DFT results

Calculations on the (101̄0) surface plane of breithauptite (NiSb) (13.6 Å film) with DFT (LDA) yield a surface energy per unit area of 1.09 J/m^2.

With DFT-PBE, we obtain for the (001) surface of FeB-type YNi (space group Pnma) (5.4 Å film) a density of states within about 0.2 eV of the Fermi energy of 0.584 states/eV per atom.

Calculations on the (001) surface plane of Pb₂SeTe (space group P1̄) (14.5 Å film) with DFT (LDA) (remark: doubtful: it includes the strain energy of another functional's geometry) yield a surface energy per unit area of 0.54 J/m^2.

With PW91, we obtain for the (100) surface of ZrO2 (space group Pca21) (7.9 Å film) an IP of 7.36 eV.

Calculations on CoZn (space group P63/mmc) with DFT-PBE (remark: doubtful) yield a mean magnitude of the group velocity on the Fermi surface of 2.533 10⁵ m/s.

With PET-OMat-S (machine-learned potential), we obtain for CoCuGe2 (space group Pmn21) an average volume per atom of 14.1 Å3/atom.

Calculations on the (110) surface plane of Ge-IV (7.4 Å film, hydrogen-capped) with BLYP yield an EA of 3.77 eV.

Calculations on a sheet of BiSbSeTe2 with DFT-PBEsol yield an a of 4.205 Å, an average nearest-neighbor distance of 2.992 Å, a thickness between the outermost atoms of 7.112 Å and a Te–neighbour distance averaged over the 3 closest atoms of 2.992 Å.

With DFT-PBEsol, we obtain for B_Si (site 4 of 4) in Sn₉Si₇ (space group Cmm2) (7.14% B) an a of 8.477 Å, a cell length b of 8.356 Å, a length of lattice vector c of 12.17 Å, a ⟨d⟩ from the doped site to its 4 NNs of 2.311 Å and a change in average atomic volume of -2.578 %.

Calculations on the (001) surface plane of rutile RhO₂ (6.2 Å film) with DFT-PBEsol (remark: doubtful: the gap is so narrow that the bands may be crossed or inverted) yield a calculated lowest direct bandgap of 0.123 eV.

With DFT-PBE, we obtain for chalcopyrite InAgTe₂ an average volume per atom of 35.0 Å3/atom. In the lab, InAgTe2 (I-42d) shows a volume of 33.02 Å³/atom (diffraction).

Calculations on the (101̄0) surface plane of SiC (space group P6₃/mmc) (5.0 Å film) with non-SCC DFTB (tight binding) yield a surface energy per unit area of 1.44 J/m^2. As measured, SiC (phase not stated) has a mean surface energy of 2.8 J/m² (ceramic).

With PBEsol+D3, we obtain for a sheet of MgSn3O4 (space group I4mm) (1 layer) a calculated band gap E_g of 2.74 eV.

With HSEsol, we obtain for a sheet of SnHfS₂Se₂ (space group Pm) (2 layers) (remark: doubtful) an IP of 6.29 eV.

Calculations on the (010) surface plane of Al₅P₃As₂ (space group Imm2) (9.8 Å film) with DFT-PBEsol yield a calculated lowest direct bandgap of 1.183 eV.

With PBE+D3(BJ), we obtain for the (001) surface plane of Ga₂PAs (space group C2/m) (20.0 Å film) (remark: doubtful: it includes the strain energy of another functional's geometry) a surface energy per unit area of 1.09 J/m^2.

Calculations on P substituting for Se (site 1 of 3) in In2Ga2Se3Te (space group P1) (under +1% of biaxial strain in the (100) plane (on the ordered crystal's own axes), 1 in 12) with PBE+D3 (remark: doubtful: it includes the strain energy of another functional's geometry) yield a substitution energy E_sub of 1.29 eV.

Calculations on the (100) surface plane of In₅P₃As₂ (space group I4̄m2) (4.3 Å film) with TPSS yield an IP of 5.18 eV.

With PET-OMat-S (machine-learned potential), we obtain for Cu₅Pt₂NiCo₄ (space group Pmm2) an average volume per atom of 12.2 Å3/atom.

With PET-MAD-S 1.6 (machine-learned potential), we obtain for the (101̄0) surface plane of Al₃NbTi₂ (space group P3̄m1) (3.9 Å film) a surface energy per unit area of 2.04 J/m^2.

With rev-vdW-DF2, we obtain for Sn₂CuAu (space group P6̄m2) (remark: doubtful) a density of states within about 0.4 eV of the Fermi energy of 0.307 states/eV per atom.

Calculations on In₂TeSe (space group R3m) with PBE+D4 yield a ΔH_f of -0.36 eV atom⁻¹.

Calculations on Au₂Ba (space group P6/mmm) with DFT-PBE (remark: doubtful) yield a density of states within about 0.2 eV of the Fermi energy of 0.312 states/eV per atom.

With TPSS, we obtain for Sb4AsPS4 (space group Cm) a calculated HOMO-LUMO gap of 0.043 eV.